Simulation summary

A substitutional Bi impurity at the Hf site in hafnium niobium molybdenum nitride (HfNb4MoN6) [R3] (1 of 4 replaced) was studied in r2SCAN, where its a equals 5.174 angstrom, its c-axis lattice parameter equals 16.85 angstrom, its average distance from the dopant site to its 6 nearest neighbors equals 2.386 angstrom and its relative variation of the volume per atom equals 1.624 %.
A substitutional P impurity at the O site (site 1 of 3) in strontium magnesium molybdenum oxide (Sr2MgMoO6) [P-1] (1 of 18 replaced) was studied in PBEsol, where its a equals 5.665 angstrom, its b equals 5.676 angstrom, its c-axis lattice parameter equals 5.586 angstrom, its average distance from the dopant site to its 2 nearest neighbors equals 2.362 angstrom and its relative variation of the volume per atom equals 5.770 %.
manganese tungsten oxide (MnWO4) [Cmcm] was studied in HSE06 (remark: not the ground state), where its a equals 5.867 angstrom, its b equals 8.863 angstrom and its c-axis lattice parameter equals 6.737 angstrom.
Within r2SCAN, a substitutional Cd impurity at the Ta site in M-type LuO4Ta (x_Cd = 25%) is found to have an a of 6.967 angstrom, a b of 10.86 angstrom, a c-axis lattice parameter of 5.138 angstrom, an average distance from the dopant site to its 4 nearest neighbors of 2.153 angstrom and a relative variation of the volume per atom of 2.559 %.
A substitutional Ag impurity at the Cu site in zirconium rhodium copper silicide (ZrRhCuSi2) [I-4m2] (1 of 5 replaced) was studied in r2SCAN, where its a equals 3.799 angstrom, its c-axis lattice parameter equals 10.37 angstrom, its average distance from the dopant site to its 8 nearest neighbors equals 2.594 angstrom and its relative variation of the volume per atom equals 1.683 %.
Cs2TeCl4Br2 [I4/mmm] was studied in HSE06, where its a equals 7.773 angstrom, its c-axis lattice parameter equals 10.77 angstrom, its crystallographic density Dx equals 3.546 g/cc, its nearest-neighbor distance averaged over all atoms equals 2.871 angstrom and its minimum interatomic distance equals 2.544 angstrom.
Within r2SCAN, Ti5Cu3 intermetallic [P4/mmm] is found to have an a of 2.895 angstrom and a c-axis lattice parameter of 14.27 angstrom.
Within HSE06, a substitutional Nb impurity at the Ti site in O8SiTiZr2 [Cmm2] (1 of 4 replaced) is found to have an a of 6.505 angstrom, a b of 6.563 angstrom, a c-axis lattice parameter of 6.108 angstrom, an average distance from the dopant site to its 6 nearest neighbors of 2.035 angstrom and a relative variation of the volume per atom of 0.725 %.
Si substituting for C in Mn4AlC2As [P-6m2] (1 in 8) was studied in PBEsol, where its a equals 2.999 angstrom, its c-axis lattice parameter equals 11.40 angstrom, its average distance from the dopant site to its 6 nearest neighbors equals 2.277 angstrom and its relative variation of the volume per atom equals 3.607 %.
Mn8BeSn15 intermetallic [Imm2] was studied in PBEsol, where its a equals 9.124 angstrom, its b equals 10.59 angstrom and its c-axis lattice parameter equals 9.146 angstrom.
tin zirconium bromide (SnZrBr6) [C2/m] was studied in r²SCAN+D3(BJ), where its a equals 6.970 angstrom, its b equals 11.52 angstrom and its c-axis lattice parameter equals 6.887 angstrom.
Sb substituting for Si in SrCu2SiS4 [I-42m] (1 in 4) was studied in r2SCAN, where its a equals 6.220 angstrom, its c-axis lattice parameter equals 8.504 angstrom, its average distance from the dopant site to its 4 nearest neighbors equals 2.481 angstrom and its relative variation of the volume per atom equals 4.196 %.
1T-TaS2 [P-3m1] was studied in r²SCAN+rVV10, where its a equals 3.366 angstrom and its c-axis lattice parameter equals 5.951 angstrom. In the lab, it shows a = 3.366, c = 5.898 Å (powder XRD refinement).
A substitutional Na impurity at the Ba site (site 2 of 4) in barium chromium nitride (Ba5CrN5) [C2/m] (1 of 20 replaced) was studied in r2SCAN, where its a equals 10.54 angstrom, its b equals 11.72 angstrom, its c-axis lattice parameter equals 9.434 angstrom, its average distance from the dopant site to its 7 nearest neighbors equals 2.992 angstrom and its relative variation of the volume per atom equals -0.716 %.
Within r2SCAN, a substitutional Se impurity at the As site (site 1 of 4) in gallium aluminum arsenide (Ga3AlAs4) [Cm] (x_Se = 25%) is found to have an a of 14.80 angstrom, a b of 4.214 angstrom, a c-axis lattice parameter of 6.824 angstrom, an average distance from the dopant site to its 4 nearest neighbors of 2.534 angstrom and a relative variation of the volume per atom of 3.017 %.
Mg6Rh2Pd [P-3m1] was studied in r2SCAN, where its a equals 4.530 angstrom and its c-axis lattice parameter equals 8.464 angstrom.
Si substituting for B in HZn2BO4 [P21] (12.5% Si) was studied in HSE06, where its a equals 5.798 angstrom, its b equals 4.964 angstrom, its c-axis lattice parameter equals 7.168 angstrom, its average distance from the dopant site to its 3 nearest neighbors equals 1.626 angstrom and its relative variation of the volume per atom equals 1.305 %.
Within r2SCAN, Pb2SSe [Cm] is found to have an a of 14.26 angstrom, a b of 4.295 angstrom and a c-axis lattice parameter of 12.19 angstrom.
MgPt8 [I4/mmm] was studied in r2SCAN, where its a equals 8.344 angstrom and its c-axis lattice parameter equals 3.934 angstrom.
Se substituting for S (site 2 of 3) in Cd3Zn4S3Te4 [R3m] (1 in 9) was studied in r2SCAN, where its a equals 4.244 angstrom, its c-axis lattice parameter equals 73.64 angstrom, its average distance from the dopant site to its 4 nearest neighbors equals 2.656 angstrom and its relative variation of the volume per atom equals 0.645 %.
Within r2SCAN, silver zinc indium sulfide (AgZn2InS4) [I-42m] is found to have an a of 5.587 angstrom and a c-axis lattice parameter of 11.24 angstrom.
Zr substituting for Ti (next to 12 Co, 2 Ta and 2 Ti) in Ti2TaMoCo8 [Pmm2] (1 in 4) was studied in PBEsol, where its a equals 4.664 angstrom, its b equals 4.675 angstrom, its c-axis lattice parameter equals 6.613 angstrom, its average distance from the dopant site to its 16 nearest neighbors equals 2.816 angstrom and its relative variation of the volume per atom equals 1.533 %.
Within r2SCAN, zinc tungsten nitride (ZnW8N9) [R3m] (two solute atoms far from each other) is found to have an a of 8.556 angstrom, a c-axis lattice parameter of 17.28 angstrom and a closest separation of the Zn atom pair of 4.940 angstrom.
An isolated sheet of hafnium titanium tin sulfide (HfTiSnS6) was studied in PBEsol, where its a equals 6.154 angstrom and its vertical distance between the top and bottom atoms equals 2.889 angstrom.
Within r²SCAN+rVV10, a substitutional B impurity at the N site (3-fold site) in h-N3W2 (1 of 24 replaced) is found to have an a of 2.866 angstrom, a c-axis lattice parameter of 15.56 angstrom, an average distance from the dopant site to its 3 nearest neighbors of 1.544 angstrom and a relative variation of the volume per atom of -0.397 %.
AsGa2InP2 [P3m1] was studied in r2SCAN, where its a equals 4.012 angstrom and its c-axis lattice parameter equals 19.70 angstrom.
A substitutional Ir impurity at the Co site (site 2 of 4) in TaNb2MoCo8 intermetallic [P3m1] (1 of 24 replaced) was studied in PBEsol, where its a equals 4.691 angstrom, its c-axis lattice parameter equals 7.692 angstrom, its average distance from the dopant site to its 6 nearest neighbors equals 2.430 angstrom and its relative variation of the volume per atom equals 1.172 %.
A substitutional B impurity at the Ge site (site 2 of 2) in Ag4CdGe2S7 [Cc] (1 of 4 replaced) was studied in r2SCAN, where its a equals 17.26 angstrom, its b equals 6.727 angstrom, its c-axis lattice parameter equals 10.51 angstrom, its average distance from the dopant site to its 4 nearest neighbors equals 1.947 angstrom and its relative variation of the volume per atom equals -4.110 %.
Within r2SCAN, ZrCuSn intermetallic [P-6m2] is found to have an a of 4.420 angstrom and a c-axis lattice parameter of 6.668 angstrom.
A substitutional Al impurity at the Si site (next to 2 Nb, 9 Si and 3 W) in niobium tungsten silicide (Nb2WSi6) [C222] (x_Al = 4.17%) was studied in r2SCAN, where its a equals 4.729 angstrom, its b equals 8.261 angstrom, its c-axis lattice parameter equals 6.542 angstrom, its average distance from the dopant site to its 14 nearest neighbors equals 2.832 angstrom and its relative variation of the volume per atom equals 0.528 %.
Within r2SCAN, iridium indium selenide (Ir4InSe8) [F-43m] is found to have an a of 10.63 angstrom, a crystallographic density Dx of 8.378 g/cc, a nearest-neighbor distance averaged over all atoms of 2.504 angstrom and a minimum interatomic distance of 2.475 angstrom.
Se3TeZr2 [C2/m] was studied in HSE06+D3, where its a equals 14.60 angstrom, its b equals 3.834 angstrom, its c-axis lattice parameter equals 13.22 angstrom, its crystallographic density Dx equals 5.508 g/cc, its nearest-neighbor distance averaged over all atoms equals 2.703 angstrom and its β angle of the conventional unit cell equals 116.9 °.